DFT results

We ran PET-OMat-S (machine-learned potential) on CuAlSeTe (space group I2$_{1}$2$_{1}$2$_{1}$) and found that its average volume per atom is 25.0 A^3/atom.

When ordered Ga$_{0.8}$Al$_{0.2}$P (space group I$\bar{4}$) is calculated with HISS, the average volume per atom is 20.1 A^3/atom.

We ran PET-OMat-S (machine-learned potential) on Nb$_{3}$Pd (space group Cmmm) and found that its average volume per atom is 17.5 A^3/atom.

We ran r²SCAN on MgScCu$_{2}$ (space group Fm$\bar{3}$m) and found that its average volume per atom is 16.0 A^3/atom.

When KAlBiH (space group P3m1) is calculated with GGA-PBEsol, the average volume per atom is 25.9 A^3/atom.

In experiments on BAsO4 (P3121), the volume is 10.25 Å³/atom (diffraction). We ran WC on BAsO$_{4}$ (space group F$\bar{4}$3m) and found that its average volume per atom is 15.9 A^3/atom.

We ran HSE12 on Ti6Ru2CoNiCu2 (space group I4mm) and found that its average volume per atom is 13.9 A^3/atom.

We ran HSE on CdMg5S5Se (space group P3m1) and found that its average volume per atom is 23.7 A^3/atom.